First-principles data

## Co2N (Pn-3m, cubic)
r²SCAN results
volume per atom: 12.0 A^3/atom
experiment: Co2N (Pnnm): volume = 9.52 Å³/atom (diffraction)

## Sc3InSe6 (C2/m, monoclinic)
r2SCAN+rVV10 results
volume per atom: 25.2 A^3/atom